Relaxed structures from a DFT study of Mo on Si's site in Si2ON2 (Cmc21)

They can include metastable forms and reference structures, such as a clean host or a free molecule. Learned potentials proposed many of the starting structures, and made any amorphous part.

A periodic cell (MoN32O16Si31, charge -4, net moment 4 μB), relaxed in DD-RSH-CAM with forces of up to 0.18 eV/Å left:
80
Lattice="8.8846 -5.5009 0 -8.8846 -5.5009 0 0 -5.5009 -9.712" pbc="T T T"
Si 1.582 -10.273 -9.651
Si -1.597 -10.197 -9.708
Si 2.792 -7.457 -9.689
Mo 1.001 -15.205 -9.604
O -4.474 -12.694 -9.586
O 4.519 -12.421 -9.649
O -0.019 -9.952 -9.51
N -2.531 -14.464 -8.987
N 1.894 -11.821 -9.011
N 2.51 -9.024 -8.955
N -5.955 -8.906 -8.956
N -2.501 -8.923 -8.956
N -2.031 -11.686 -8.949
N 6.954 -11.694 -8.95
N 1.923 -6.309 -8.915
O 0.423 -13.923 -8.076
Si 1.177 -12.611 -7.614
Si -1.619 -11.802 -7.281
Si -5.929 -9.12 -7.311
Si 6.02 -9.082 -7.328
Si -2.86 -9.048 -7.271
Si 1.623 -6.352 -7.316
Si -1.522 -6.306 -7.306
Si 2.85 -9.135 -7.25
O 4.467 -9.314 -7.073
O -0.063 -11.817 -6.958
O 0.024 -6.565 -6.976
O -4.377 -9.33 -6.883
N 2.407 -13.18 -6.527
N -2.468 -13.088 -6.535
N -6.798 -10.391 -6.514
N -2.018 -10.316 -6.516
N 2.043 -10.322 -6.493
N 6.9 -10.333 -6.531
N -2.425 -7.561 -6.527
N 2.498 -7.591 -6.511
Si -1.557 -10.191 -4.87
Si 1.606 -10.219 -4.929
Si 2.865 -7.48 -4.865
Si 6.02 -7.457 -4.878
Si -6.078 -7.442 -4.911
Si -2.889 -7.444 -4.879
Si -1.557 -4.704 -4.885
Si 1.623 -4.716 -4.892
O -4.467 -7.195 -4.708
O 0.023 -4.476 -4.691
O 0.001 -9.926 -4.645
O 4.456 -7.203 -4.641
N -1.995 -11.691 -4.126
N 1.951 -11.72 -4.113
N -6.446 -8.942 -4.089
N -2.468 -8.932 -4.106
N 2.462 -8.939 -4.098
N 6.463 -8.942 -4.104
N -1.999 -6.186 -4.097
N 2.01 -6.192 -4.087
Si 7.294 -6.335 -2.459
Si -2.898 -9.101 -2.446
Si 2.839 -9.124 -2.44
Si -1.566 -6.352 -2.437
Si -7.323 -6.288 -2.429
Si 1.619 -6.349 -2.423
Si -2.863 -3.597 -2.444
Si 2.808 -3.565 -2.42
O -0.031 -12.128 -2.298
O 4.459 -9.369 -2.282
O -4.482 -9.299 -2.266
O 0.015 -6.597 -2.272
N 1.922 -10.321 -1.778
N -2.098 -10.396 -1.703
N -6.485 -7.601 -1.661
N -2.456 -7.606 -1.679
N 2.552 -7.579 -1.708
N 6.459 -7.626 -1.68
N -1.98 -4.859 -1.667
N 1.97 -4.855 -1.641
Si 7.449 -4.654 -0.055
Si -2.906 -7.473 -0.013
Si 2.982 -7.451 -0.028
Si -2.839 -1.889 -0.021

A periodic cell (MoN32O16Si31, charge -4, net moment 4 μB), relaxed in HSE06 with forces of up to 0.29 eV/Å left:
80
Lattice="8.8846 -5.5009 0 -8.8846 -5.5009 0 0 -5.5009 -9.712" pbc="T T T"
Si -1.593 -10.18 -9.709
Si 2.801 -7.444 -9.692
Mo 0.994 -15.236 -9.593
O 4.501 -12.368 -9.61
Si 1.58 -10.26 -9.65
O -4.465 -12.634 -9.544
O -0.017 -9.882 -9.474
N -2.527 -14.471 -9.004
N 1.864 -11.822 -9.02
N -1.991 -11.686 -8.958
N 6.979 -11.698 -8.967
N 2.546 -9.023 -8.969
N -5.94 -8.929 -8.973
N -2.538 -8.924 -8.97
N 1.884 -6.302 -8.939
O 0.403 -13.937 -8.064
Si 1.177 -12.612 -7.605
Si -1.617 -11.8 -7.278
Si -5.935 -9.133 -7.32
Si 2.863 -9.147 -7.258
Si 6.03 -9.092 -7.34
Si -2.875 -9.047 -7.278
Si 1.617 -6.361 -7.322
Si -1.515 -6.315 -7.316
O 4.48 -9.383 -7.05
O -0.061 -11.842 -6.888
O -4.387 -9.383 -6.856
O 0.025 -6.634 -6.941
N 2.425 -13.178 -6.536
N -2.494 -13.083 -6.55
N -6.822 -10.393 -6.521
N -1.999 -10.299 -6.529
N 2.012 -10.321 -6.516
N 6.939 -10.326 -6.546
N 2.54 -7.584 -6.532
N -2.462 -7.547 -6.543
Si -1.555 -10.175 -4.875
Si 1.6 -10.212 -4.939
Si 2.872 -7.472 -4.872
Si -6.081 -7.433 -4.911
Si -2.895 -7.431 -4.884
Si 6.019 -7.447 -4.883
Si -1.553 -4.695 -4.889
Si 1.623 -4.711 -4.892
O -4.472 -7.134 -4.685
O 0.025 -4.419 -4.658
O 0.001 -9.86 -4.62
O 4.458 -7.142 -4.61
N -1.964 -11.693 -4.142
N 1.917 -11.723 -4.124
N -6.419 -8.945 -4.095
N -2.496 -8.931 -4.117
N 2.493 -8.948 -4.113
N 6.435 -8.944 -4.115
N -1.978 -6.186 -4.107
N 1.986 -6.199 -4.098
Si 7.296 -6.345 -2.465
Si -2.895 -9.108 -2.446
Si 2.835 -9.134 -2.442
Si -1.563 -6.357 -2.44
Si 1.619 -6.357 -2.425
Si -7.332 -6.296 -2.432
Si -2.873 -3.605 -2.447
Si 2.814 -3.572 -2.419
O -0.033 -12.205 -2.272
O 4.452 -9.444 -2.255
O -4.479 -9.359 -2.23
O 0.016 -6.654 -2.249
N 1.88 -10.313 -1.782
N -2.061 -10.389 -1.715
N -6.45 -7.589 -1.672
N -2.481 -7.598 -1.689
N 2.586 -7.573 -1.723
N 6.413 -7.615 -1.694
N -1.949 -4.848 -1.678
N 1.942 -4.849 -1.65
Si -1.391 -10.149 -0.064
Si -2.896 -7.466 -0.012
Si 2.969 -7.454 -0.028
Si -2.857 -1.875 -0.024

A periodic cell (MoN32O16Si31, charge -4, atomic moments summing to 1.7 μB), relaxed in r2SCAN:
80
Lattice="8.8846 -5.5009 0 -8.8846 -5.5009 0 0 -5.5009 -9.712" pbc="T T T"
O 4.517 -12.326 -9.662
Si -1.61 -10.191 -9.706
Si 1.581 -10.217 -9.674
Si 2.814 -7.411 -9.71
Mo 1.021 -15.28 -9.47
O -4.451 -12.641 -9.525
O -0.026 -9.884 -9.486
N -2.49 -14.492 -8.998
N -1.982 -11.701 -8.951
N 1.933 -11.75 -9.021
N 6.989 -11.743 -8.968
N 2.519 -8.972 -8.975
N -5.873 -8.891 -8.96
N -2.566 -8.945 -8.966
N 1.876 -6.253 -8.968
O 0.444 -13.779 -8.294
Si 1.226 -12.503 -7.615
Si -1.618 -11.814 -7.272
Si -5.918 -9.123 -7.319
Si -2.881 -9.058 -7.268
Si 2.854 -9.139 -7.273
Si 6.034 -9.113 -7.346
Si -1.504 -6.329 -7.323
Si 1.592 -6.349 -7.334
O 4.469 -9.393 -7.078
O -0.064 -11.868 -6.862
O 0.028 -6.686 -6.917
O -4.39 -9.393 -6.801
N 2.404 -13.174 -6.538
N -2.492 -13.103 -6.546
N -6.855 -10.372 -6.539
N -2.002 -10.313 -6.526
N 1.996 -10.328 -6.536
N 6.933 -10.346 -6.539
N -2.459 -7.559 -6.538
N 2.538 -7.573 -6.549
Si -1.568 -10.19 -4.868
Si 1.588 -10.21 -4.946
Si 2.858 -7.473 -4.878
Si 6.012 -7.463 -4.88
Si -6.084 -7.425 -4.911
Si -2.894 -7.448 -4.879
Si -1.568 -4.711 -4.883
Si 1.611 -4.704 -4.895
O -4.475 -7.136 -4.688
O 0.013 -4.416 -4.655
O -0.007 -9.872 -4.623
O 4.446 -7.154 -4.612
N -1.971 -11.71 -4.137
N 1.925 -11.706 -4.119
N 6.412 -8.966 -4.114
N -6.418 -8.941 -4.106
N -2.5 -8.947 -4.105
N 2.466 -8.946 -4.107
N -1.979 -6.203 -4.101
N 1.977 -6.196 -4.103
Si 7.297 -6.36 -2.457
Si -2.873 -9.136 -2.423
Si 2.797 -9.134 -2.422
Si -1.577 -6.366 -2.432
Si -7.343 -6.288 -2.427
Si 1.607 -6.343 -2.427
Si -2.896 -3.618 -2.445
Si 2.83 -3.56 -2.431
O -0.029 -12.246 -2.287
O -4.47 -9.374 -2.225
O 4.419 -9.437 -2.25
O 0.008 -6.644 -2.232
N -2.023 -10.406 -1.695
N 1.837 -10.306 -1.738
N -6.424 -7.568 -1.685
N -2.479 -7.613 -1.681
N 2.537 -7.575 -1.703
N 6.414 -7.636 -1.698
N -1.978 -4.863 -1.672
N 1.937 -4.826 -1.668
Si -1.29 -10.189 -0.015
Si -2.876 -7.493 -0.001
Si 2.996 -7.427 -0.03
Si -2.855 -1.89 -0.03
